Compound; Symmetry; System; Functional; Remark; Result; expt.
rhombohedral PbCdSSe; R3m; -; GGA-PBEsol; -; hole conductivity effective mass (directional harmonic mean) 0.484 mₑ; -
InGaAlP3; Imm2; -; GGA-PBEsol; -; "hole conductivity effective mass (directional harmonic mean) 0.232 mₑ; Hill-averaged shear modulus GH 41.98 GPa; Young's modulus (Voigt–Reuss–Hill average) 107.0 GPa"; -
rhombohedral HfZr2Se6; R-3; isolated sheet, 2 layers thick; PBE+D3(BJ); -; hole conductivity effective mass (directional harmonic mean) 0.177 mₑ; -
monoclinic ordered In0.375Ga0.125Al0.5P0.75As0.25; Cm; -; GGA-PBE; -; "hole conductivity effective mass (directional harmonic mean) 0.230 mₑ; ΔH_mix relative to Ga2Al2P3As (Amm2) and In2Al2P3As (Amm2) 7.809 meV per atom"; -
monoclinic Sn5ZnO6; Pm; isolated sheet, 2 layers thick; r²SCAN+D3(BJ); -; hole conductivity effective mass (directional harmonic mean) 1.333 mₑ; -
triclinic ordered In0.25Ga0.75P0.75Sb0.125As0.125; P1; -; GGA-PBEsol; -; "hole conductivity effective mass (directional harmonic mean) 0.131 mₑ; ΔH_mix relative to InGa3P3As (P1) and InGa3P3Sb (P1) 2.651 meV per atom"; -
Y3LuNi4Sb4; P-43m; -; GGA-PBEsol; doubtful: the gap is so narrow that the bands may be inverted; hole conductivity effective mass (directional harmonic mean) 0.252 mₑ; -
Sc3In2N5; C2/m; -; r²SCAN; doubtful; hole conductivity effective mass (directional harmonic mean) 0.530 mₑ; -
tetragonal Li2PdH4; I4/mmm; -; SCAN; -; hole conductivity effective mass (directional harmonic mean) 1.432 mₑ; -
monoclinic ordered Sn0.5Ge0.5Bi2Te4; Cm; -; DFT-LDA; doubtful: the gap is so narrow that the bands may be inverted; hole conductivity effective mass (directional harmonic mean) 0.168 mₑ; -
hexagonal BiTeI; P63mc; isolated sheet, 1-layer; rVV10; -; hole conductivity effective mass (directional harmonic mean) 0.746 mₑ; -
orthorhombic GeS; -; isolated sheet, 2 layers thick; rSCAN; doubtful; hole conductivity effective mass (directional harmonic mean) 1.328 mₑ; -
monoclinic Pb5SnO6; Pm; isolated sheet, 2 layers thick; DFT-LDA; -; hole conductivity effective mass (directional harmonic mean) 2.259 mₑ; -
alpha-CsPbI3; Pm-3m; -; PBE+D3(BJ); -; hole conductivity effective mass (directional harmonic mean) 0.141 mₑ; -
Al4BSb3As2; Cm; -; PBE+D4; -; hole conductivity effective mass (directional harmonic mean) 0.189 mₑ; -
orthorhombic ordered In0.4Al0.6As; Imm2; -; GGA-PBEsol; -; "hole conductivity effective mass (directional harmonic mean) 0.358 mₑ; Hill-averaged shear modulus GH 33.82 GPa; Young's modulus (Voigt–Reuss–Hill average) 86.48 GPa; highest Gamma-point phonon wavenumber of the calculated cell 355.5 1/cm; Poisson's ratio (Hill) 0.278; Vickers hardness HV from an empirical formula 5.107 GPa"; -
Bi2S2ICl; Pmn21; -; GLLB-SC; -; hole conductivity effective mass (directional harmonic mean) 1.081 mₑ; -
HfSiC2; P3m1; -; GGA-PBE; -; "hole conductivity effective mass (directional harmonic mean) 1.074 mₑ; Hill-averaged shear modulus GH 49.91 GPa; Young's modulus (Voigt–Reuss–Hill average) 136.5 GPa; elastic stiffness coefficient c11 294.6 GPa; elastic stiffness coefficient c12 93.35 GPa"; -
tetragonal ordered ZrGe0.5Si0.5O4; I-4; -; GGA-PBEsol; doubtful; hole conductivity effective mass (directional harmonic mean) 1.488 mₑ; -
Ga6TeSe3S2; Cm; -; DFT-LDA; -; hole conductivity effective mass (directional harmonic mean) 0.229 mₑ; -
GaB3As4; P-43m; -; DFT-LDA; -; "hole conductivity effective mass (directional harmonic mean) 0.206 mₑ; ΔH_mix relative to BAs (F-43m) and GaAs (F-43m) 183.4 meV per atom"; -
orthorhombic In2Te5; Cmc21; -; r²SCAN+D3(BJ); doubtful; hole conductivity effective mass (directional harmonic mean) 0.379 mₑ; -
W3MoSe3S3Te2; Pm; -; GGA-PBE; -; hole conductivity effective mass (directional harmonic mean) 0.934 mₑ; -
monoclinic In3Al3As5P; Cm; -; r²SCAN; -; "hole conductivity effective mass (directional harmonic mean) 0.236 mₑ; ΔH_mix relative to InAlAs2 (Cm) and InAlP2 (Cm) 2.965 meV per atom"; -
monoclinic ordered LiGa0.5Al0.5O2; C2/m; -; GGA-PBE; doubtful; hole conductivity effective mass (directional harmonic mean) 1.196 mₑ; -
monoclinic ordered Hf0.4Zr0.2Ti0.4S2; C2; -; rev-vdW-DF2; doubtful: the gap is so narrow that the bands may be inverted; hole conductivity effective mass (directional harmonic mean) 0.513 mₑ; -
Zr8N8Cl6IBr; -; sheet; r²SCAN+D3(BJ)-ATM; -; "hole conductivity effective mass (directional harmonic mean) 0.508 mₑ; mixing energy relative to isostructural Zr4N4Cl3Br and Zr4N4Cl3I sheets 0.191 meV per atom"; -
rhombohedral ScAl2BiO6; R3; -; GGA-PBEsol; -; "hole conductivity effective mass (directional harmonic mean) 1.499 mₑ; Hill-averaged shear modulus GH 96.23 GPa; Young's modulus (Voigt–Reuss–Hill average) 242.5 GPa; elastic stiffness coefficient c11 349.6 GPa; elastic stiffness coefficient c12 147.6 GPa; elastic stiffness coefficient c13 81.15 GPa"; -
3R-MoS2; R3m; -; LDA (VWN); -; hole conductivity effective mass (directional harmonic mean) 0.676 mₑ; MoS2 (2H, P63/mmc): hole mass 0.8 m_e (in the basal plane, 20 K, ARPES)
rhombohedral ordered Na0.5Li0.5Ta0.5Nb0.5O3; R3; -; DFT-LDA; -; hole conductivity effective mass (directional harmonic mean) 2.268 mₑ; -
orthorhombic ordered Al0.5Ga0.5P0.75As0.25; Amm2; -; DFT-LDA; -; hole conductivity effective mass (directional harmonic mean) 0.223 mₑ; -
Ca2ZnN2; I4/mmm; -; GGA-PBEsol; -; hole conductivity effective mass (directional harmonic mean) 0.763 mₑ; -